- PdCrO₂ [C2/m, no. 12]: PBE mean atomic volume 11.4 Å³ per atom
- Cd₂Zn₃S₃Se₂ [R3m, no. 160], -1.5% axial strain in the [0001] direction: r2SCAN mean atomic volume 23.0 Å³ per atom
- RuCoNi₂ [Cc, no. 9]: PBE mean atomic volume 11.7 Å³ per atom
- Cd₂Mn₃O₈ [C2/m, no. 12], biaxially strained by -3% in the (010) plane: PET-OMat-S (machine-learned potential) mean atomic volume 11.4 Å³ per atom; vs expt.: unstrained Cd2Mn3O8 (C2/m): volume = 11.22 Å³/atom (diffraction)
- CdSc2Te4 [I-4], -3% uniaxial strain along [001]: PBE mean atomic volume 37.7 Å³ per atom
- Ni₇Al₂Ge₂ [P6̄m2, no. 187], biaxially strained by -2.25% in the (0001) plane: PBEsol mean atomic volume 11.6 Å³ per atom
- CuAl2-type Zr₂Ni, -1.5% axial strain in the [100] direction: PET-MAD-S 1.6 (machine-learned potential) mean atomic volume 18.5 Å³ per atom; vs expt.: unstrained Zr2Ni (I4/mcm): volume = 18.47 Å³/atom (diffraction)
- FeV₃O₇ [R3̄, no. 148]: PBE+U mean atomic volume 11.7 Å³ per atom
- Co₅Cu₃ [P6̄m2, no. 187], biaxially strained by -1.2% in the (0001) plane: PBE mean atomic volume 11.2 Å³ per atom
- MoCu₅ [R3̄c, no. 167], biaxially strained by +3% in the (0001) plane: PET-MAD-S 1.6 (machine-learned potential) mean atomic volume 12.8 Å³ per atom
- cubic perovskite barium titanium oxide, biaxially strained by -3% in the (111) plane: PET-MAD-S 1.6 (machine-learned potential) mean atomic volume 12.2 Å³ per atom; vs expt.: unstrained BaTiO3 (Pm-3m): volume = 13.14 Å³/atom (298 K, diffraction)
- InLiO [P4/mmm, no. 123], at a pressure of 5 GPa: PBEsol mean atomic volume 12.5 Å³ per atom